Simulation summary

Compound	Space group	System	Method	Remark	Calculated lowest direct band-gap energy E_dir [eV]	experiment
Li2TaNbO6	#25	+3.6% shear strain between [010] and [001]	LAK	-	2.675	-
Rb4SnO4	P-1	+1% uniaxial strain along [100]	PBEsol0	-	4.382	-
YSi2VO8	#119	-	PBE	-	0.846	-
Mn2ZrTiO6	#146	-0.75% biaxial strain in the (0001) plane	revPBE	-	1.222	-
CdZn3S3Se	#8	+1.6% biaxial strain in the (001) plane	LDA	-	1.190	-
YAlO3	#167	+1% uniaxial strain along [0001]	HSE06@PBE	-	7.101	-
Hf3S4Se2	-	two-dimensional crystal, -1.5% biaxial strain in its plane	WC	-	0.908	-
YLaTaNbO8	#3	-	PBEsol	-	3.664	-
InPO3	#160	-	LDA	-	1.051	-
brookite (TiO2)	-	-1.6% biaxial strain in the (010) plane	GFN1-xTB (tight binding)	-	2.103	unstrained TiO2 (brookite, Pbca): band gap 3.2 eV (direct)
Hf2ZrS4Se2	-	sheet	PBEsol	-	0.881	-
TiSi2O6	C222	-	PBE0	-	6.890	-
orthorhombic antiperovskite Ca3NAs	-	-	mBJ	-	1.590	-
CdZnCl2Br2	#8	-	HSE06@PBE	-	4.491	-
2H-MoTe2	#194	+1.5% biaxial strain in the (0001) plane	rev-vdW-DF2	-	0.915	unstrained MoTe2 (P63/mmc): smallest direct gap 1.06 eV (spectroscopic ellipsometry)
TiSi3O8	#10	-	r2SCAN	-	1.611	-
WMoO6	#99	-	LDA	doubtful: the gap is so narrow that the bands may be crossed or inverted	0.147	-
Ge2HfN4	#160	-	revPBE	-	1.034	-
GaAlPAs	#156	-0.5% biaxial strain in the (0001) plane	LDA	-	1.249	-
Li2NbBiO6	#148	+1.5% biaxial strain in the (0001) plane	HSE06@PBE	-	2.860	-
Mg4SSeTe2	#8	-	PBEsol	-	1.510	-
Hf2N2S	#164	-	r2SCAN	-	2.309	-
alpha-Li3AlH6	-	+1% uniaxial strain along [0001]	PBE+D3(BJ)	-	3.930	-
InSbS3	-	two-dimensional crystal, on the lattice of InSbSe3	HSE06@PBE	-	1.859	-
wurtzite ZnO	P63mc	+1% uniaxial strain along [11-20]	r2SCAN	-	1.252	unstrained ZnO (P63mc): band gap 3.2 eV (bulk)
Ga3AlP3As	#8	+1.5% biaxial strain in the (010) plane	HSE06@PBE	-	2.169	-
GeBi2Te4	-	two-dimensional crystal, +1.6% uniaxial strain in its plane, at right angles to a shortest lattice vector, other dimensions held	PBE	-	1.085	-
YScAlN3	#156	-	r2SCAN	-	1.927	-
Rb2Pd3Se4	Fddd	-	PBE0@PBE	-	2.645	-
MgZn6O7	#12	on the lattice of CdZn6O7	HSE06	-	2.655	-
HfGe2SiO8	#6	-	vdW-DF2	-	0.858	-
K2CdHgCl6	P4/mmm	-	HSE06	-	2.968	-